DFT results

- hexagonal ordered Hf0.5Zr0.5 [No. 187]: PBEsol mean density of states in a window of roughly ±0.4 eV centred on E_F 1.021 states/eV per atom
- (0 0 1)-oriented monoclinic KNiS2 surface [No. 15], 7.6 Å film: PBE work function 4.86 eV
- (0 0 1)-oriented orthorhombic GeNiTi surface [No. 62], 3.5 Å film: PBEsol work function 3.89 eV
- cubic Li2S: r2SCAN maximum zone-centre vibrational frequency of the computational cell 512.1 1/cm
- Mo2SSe3 [P3m1], neutral Mo vacancy (next to 3 S and 3 Se), 24-atom cell, from the pure elements: PBE+D3(BJ) formation energy 5.83 eV
- orthorhombic Mo3Ta2 [No. 69]: EAM (force field) (remark: without LO-TO splitting) highest optical phonon frequency at Γ 265 1/cm
- (1 0 0)-oriented orthorhombic GeIrPtSi surface [No. 31], 10.8 Å film: optB86b-vdW calculated E_gap 0.00 eV
- B3 AlP: PBE atomic volume 21.1 Å³ per atom
- (0 1 0)-oriented monoclinic Pb2S2SeSn surface [No. 8], 4.3 Å film: PBE0@PBE calculated E_gap 2.74 eV
- (1 0 0)-oriented tetragonal ordered In0.8Al0.2P0.4As0.6 surface [No. 119], 6.3 Å film: vdW-DF-cx (remark: doubtful: it includes the strain energy of another functional's geometry) surface energy 0.77 J/m2
- Ti, (10-10) surface slab, about 14 Å thick: PBE mean density of states in a window of roughly ±0.2 eV centred on E_F 1.215 states/eV per atom
- (11-20)-oriented trigonal ordered Sc0.25In0.25Al0.5N surface [No. 156], 6.6 Å film: r2SCAN+D3(BJ) ionization potential (IP) 4.95 eV
- (0001)-oriented hcp Sc surface [No. 194], 15.3 Å film: PBEsol ⟨d_NN⟩ 3.129 Å, film thickness measured between the outermost atomic centers 12.58 Å, shortest nearest-neighbor distance 3.108 Å
- (0001)-oriented hexagonal Ge2V surface [No. 180], 6.6 Å film: LDA mean density of states in a window of roughly ±0.2 eV centred on E_F 1.114 states/eV per atom, spin polarization near the Fermi level 2.84 %, maximum spin magnetic moment on a single atom 0.880 Bohr magnetons
- RuAuGe2 [Pmn21], (100) surface, 3.7 Å film: PET-OMat-S (machine-learned potential) surface energy 0.81 J/m2
- Ge2SSe [Cm], (010) surface, 7.7 Å film: RPBE calculated direct band gap 0.955 eV [experiment: bulk Ge2SSe (alloy, Pnma): smallest direct gap = 1.38 eV (polarised absorption and photoreflectance)]